{"formula": "Ni2CoSi6", "sg": "Immm, No. 71", "xc": "DFT (LDA)", "density of states within about 0.2 eV of the Fermi level [states/eV per atom]": 0.151}
{"formula": "WVSe4", "sg": "P-6m2, No. 187", "xc": "vdW-DF2", "density of states within about 0.2 eV of the Fermi level [states/eV per atom]": 0.141, "spin polarisation near the Fermi level [%]": -46.96, "largest spin moment on one atom [μB]": 1.025}
{"formula": "MnTe", "sg": "P63/mmc, No. 194", "case": "+1.5% equibiaxial strain in (11-20)", "xc": "DFT (LDA)", "density of states within about 0.2 eV of the Fermi level [states/eV per atom]": 0.474, "mean Fermi velocity [10⁵ m/s]": 2.850, "largest spin moment on one atom [μB]": 3.559, "measured": "unstrained MnTe (hexagonal NiAs type, P63/mmc): ordered moment 4.8 μB (for Mn, neutron diffraction)"}
{"formula": "Ba", "sg": "Im-3m", "xc": "PW91+SOC", "density of states within about 0.2 eV of the Fermi level [states/eV per atom]": 1.239, "mean Fermi velocity [10⁵ m/s]": 3.890}
{"formula": "PdCoFe2", "sg": "P4/mmm, No. 123", "xc": "revTPSS", "density of states within about 0.2 eV of the Fermi level [states/eV per atom]": 0.594, "mean Fermi velocity [10⁵ m/s]": 3.812, "spin polarisation near the Fermi level [%]": -51.46, "largest spin moment on one atom [μB]": 2.933}
{"formula": "PdCuNiSn", "sg": "Pmm2", "xc": "DFT-PBEsol", "density of states within about 0.2 eV of the Fermi level [states/eV per atom]": 0.498}
{"formula": "WVN2", "sg": "R-3m, No. 166", "xc": "WC", "remark": "doubtful", "density of states within about 0.2 eV of the Fermi level [states/eV per atom]": 0.786, "mean Fermi velocity [10⁵ m/s]": 3.664}
{"formula": "Bi3TiHfCu", "sg": "Pmm2, No. 25", "xc": "DFT-PBE", "density of states within about 0.2 eV of the Fermi level [states/eV per atom]": 0.703}
{"formula": "4H-Ag", "xc": "DFT-PBEsol", "density of states within about 0.2 eV of the Fermi level [states/eV per atom]": 0.273, "mean Fermi velocity [10⁵ m/s]": 13.53, "shear modulus (Hill average) [GPa]": 34.29, "Young's modulus (Hill average) [GPa]": 93.75, "elastic constant C11 [GPa]": 162.3, "elastic constant C12 [GPa]": 102.9, "measured": "Ag (Fm-3m): Young's modulus 83 GPa (polycrystal, annealed, commercial purity); Ag (fcc, Fm-3m): shear modulus 30.3 GPa"}
{"formula": "VNF", "sg": "Cmmm, No. 65", "xc": "LDA+U", "remark": "not the ground state", "density of states within about 0.2 eV of the Fermi level [states/eV per atom]": 0.134, "spin polarisation near the Fermi level [%]": 99.93, "largest spin moment on one atom [μB]": 1.520}
{"formula": "AlCo2Ta", "sg": "P4/mmm, No. 123", "xc": "PW91", "density of states within about 0.2 eV of the Fermi level [states/eV per atom]": 0.843, "mean Fermi velocity [10⁵ m/s]": 2.701}
{"formula": "HgTe", "sg": "I-4m2, No. 119", "xc": "DFT-PBEsol", "density of states within about 0.2 eV of the Fermi level [states/eV per atom]": 0.392, "mean Fermi velocity [10⁵ m/s]": 11.15}
{"formula": "RuMoN2", "sg": "R-3m", "xc": "DFT-r2SCAN", "density of states within about 0.2 eV of the Fermi level [states/eV per atom]": 0.728, "mean Fermi velocity [10⁵ m/s]": 4.481}
{"formula": "Mn3S2Se", "sg": "I-4m2, No. 119", "case": "-1.2% equibiaxial strain in (001)", "xc": "DFT-PBE", "remark": "not the ground state; doubtful", "density of states within about 0.2 eV of the Fermi level [states/eV per atom]": 0.315, "spin polarisation near the Fermi level [%]": -29.32}
{"formula": "FeS", "sg": "P4/nmm", "xc": "DFT (LDA)", "density of states within about 0.2 eV of the Fermi level [states/eV per atom]": 0.534, "mean Fermi velocity [10⁵ m/s]": 3.123}
{"formula": "CrAuZn2", "sg": "P4/mmm", "xc": "r²SCAN+rVV10", "remark": "not the ground state", "density of states within about 0.2 eV of the Fermi level [states/eV per atom]": 0.305, "mean Fermi velocity [10⁵ m/s]": 6.103, "spin polarisation near the Fermi level [%]": 25.44, "largest spin moment on one atom [μB]": 3.641}
{"formula": "RuSi", "sg": "Fm-3m", "xc": "AM05", "remark": "doubtful", "density of states within about 0.2 eV of the Fermi level [states/eV per atom]": 0.258}
{"formula": "InAlBi2", "sg": "R3m", "case": "+1.6% biaxial strain in the (0001) plane", "xc": "DFT-PBEsol", "remark": "doubtful", "density of states within about 0.2 eV of the Fermi level [states/eV per atom]": 0.049}
{"formula": "GaInAsSb", "sg": "R3m, No. 160", "case": "-2% equibiaxial strain in (0001)", "xc": "DFT (LDA)", "density of states within about 0.2 eV of the Fermi level [states/eV per atom]": 0.128, "energy relative to the unstrained cell [meV/atom]": 7.505, "mean in-plane stress, positive in tension [GPa]": -2.139}
{"formula": "WPI", "sg": "P-6m2", "xc": "DFT (LDA)", "density of states within about 0.2 eV of the Fermi level [states/eV per atom]": 0.547}
{"formula": "wüstite (FeO)", "case": "biaxially strained by +1% in the (001) plane, cell otherwise fixed", "xc": "LAK", "density of states within about 0.2 eV of the Fermi level [states/eV per atom]": 0.592, "mean Fermi velocity [10⁵ m/s]": 3.397, "spin polarisation near the Fermi level [%]": -99.89, "largest spin moment on one atom [μB]": 3.700, "measured": "FeO (Fm-3m): ordered moment 4.03 μB (for Fe, for the composition Fe₀.₉₉O, at 8 K, by neutron diffraction, on a powder)"}
{"formula": "Co3GdB2", "sg": "P6/mmm, No. 191", "case": "uniaxially strained by +3% along [0001], zero transverse strain", "xc": "DFT-r2SCAN", "density of states within about 0.2 eV of the Fermi level [states/eV per atom]": 0.495, "spin polarisation near the Fermi level [%]": -23.16, "largest spin moment on one atom [μB]": 6.793}
{"formula": "CsHg4As3", "sg": "P4/mmm", "case": "on the lattice of CsCd4As3", "xc": "DFT (LDA)", "density of states within about 0.2 eV of the Fermi level [states/eV per atom]": 0.221}
{"formula": "rocksalt CdTe", "sg": "Fm-3m, No. 225", "case": "-4.5% equibiaxial strain in (001)", "xc": "DFT-PBEsol", "density of states within about 0.2 eV of the Fermi level [states/eV per atom]": 0.330, "mean Fermi velocity [10⁵ m/s]": 7.107, "energy relative to the unstrained cell [meV/atom]": 46.72, "mean in-plane stress, positive in tension [GPa]": -6.892}
{"formula": "AlW", "sg": "Cmmm, No. 65", "xc": "DFT-PBEsol", "density of states within about 0.2 eV of the Fermi level [states/eV per atom]": 0.469, "mean Fermi velocity [10⁵ m/s]": 7.098}
{"formula": "TiMoTe4", "sg": "P-3m1, No. 164", "xc": "DFT-r2SCAN", "density of states within about 0.2 eV of the Fermi level [states/eV per atom]": 0.430}
{"formula": "Al5Ni3", "sg": "P4/mmm, No. 123", "case": "biaxially strained by +2% in the (001) plane, cell otherwise fixed", "xc": "DFT (LDA)", "remark": "doubtful: the k-mesh, or the interpolation on it, may be too coarse", "density of states within about 0.2 eV of the Fermi level [states/eV per atom]": 0.326}
{"formula": "cubic CoLaO3", "case": "at 10 GPa", "xc": "DFT-PBEsol", "density of states within about 0.2 eV of the Fermi level [states/eV per atom]": 0.795, "spin polarisation near the Fermi level [%]": -79.45}
{"formula": "NbHfN2", "sg": "P-6m2, No. 187", "xc": "DFT-r2SCAN", "density of states within about 0.2 eV of the Fermi level [states/eV per atom]": 0.340, "mean Fermi velocity [10⁵ m/s]": 4.592}
{"formula": "Ti5HfC2N2", "sg": "C2, No. 5", "xc": "vdW-DF2", "density of states within about 0.2 eV of the Fermi level [states/eV per atom]": 0.864}
{"formula": "Ni8CO", "sg": "P4/mmm, No. 123", "case": "non-spin-polarized", "xc": "DFT-PBE", "density of states within about 0.2 eV of the Fermi level [states/eV per atom]": 1.548}
{"formula": "YB6", "sg": "Pm-3m", "xc": "BLYP", "density of states within about 0.2 eV of the Fermi level [states/eV per atom]": 0.128, "shear modulus (Hill average) [GPa]": 77.55, "Young's modulus (Hill average) [GPa]": 201.2, "elastic constant C11 [GPa]": 436.1, "elastic constant C12 [GPa]": 29.89, "elastic constant C44 [GPa]": 35.28, "measured": "Young's modulus 383 GPa"}